With r2SCANh, we obtain for Nb₂O₄F (space group P2₁/c) a volume of 14 A^3/atom.
Calculations on SrAg (space group Pnma) with r2SCAN yield a volume of 32 A^3/atom. In the lab, it shows a volume of 31.64 Å³/atom (diffraction).
With r2SCAN, we obtain for stage-1 LiC₆ a volume of 8 A^3/atom.
With r2SCAN+rVV10, we obtain for ThNCl (space group P4/nmm) a volume of 19 A^3/atom.